DFT results

We ran DFT (LDA) on cubic Te (#221) (at 3 GPa) and found that its atomic volume is 30.0 A^3/atom. Experimentally, Te (P3121) at ambient pressure has a volume of 33.94 Å³/atom (diffraction). When tetragonal YLuTaAsO8 (#119) is calculated with DFT-r2SCAN, the crystal density is 6.586 g/cc, the average nearest-neighbor distance is 1.852 Å, the a-axis length is 7.125 Å, the c-axis lattice parameter is 6.435 Å and the ⟨d⟩ from the Ta site to its 4 NNs is 1.839 Å. We ran BEEF-vdW on Hg2Zn3Se4Te (R3m) and found that its formation energy per atom is -0.39 eV per atom. When trigonal Mg2BeZn3Te6 (#156) is calculated with PET-OMat-S (machine-learned potential), the atomic volume is 30.0 A^3/atom. We ran DFT-PBEsol on Y2RuNi (P4/mmm) and found that its lowest zone-center optical phonon frequency (negative if imaginary) is 91.09 cm⁻¹, its 300 K lattice-scattering resistivity in the basal plane is 15.94 uOhm cm, its phonon-limited resistivity along the c axis at 300 K is 7.300 uOhm cm, its λ_ep is 0.120 and its electron MFP at 300 K is 21.21 nm. When tetragonal AgMn2InTe4 (#121) (-0.75% biaxial strain in the (001) plane) is calculated with DFT-PBEsol, the lowest zone-center optical phonon frequency (negative if imaginary) is 35.07 cm⁻¹. When R-Nb2O5 is calculated with DFT-r2SCAN, the atomic volume is 14.0 A^3/atom. Experimentally, Nb2O5 (C2/m) has a volume of 14.64 Å³/atom (diffraction). We ran DFT-HSE06 on orthorhombic Al3BP3As (#25) (+1% biaxial strain in the (001) plane, other dimensions held) and found that its theoretical E_g is 1.53 eV.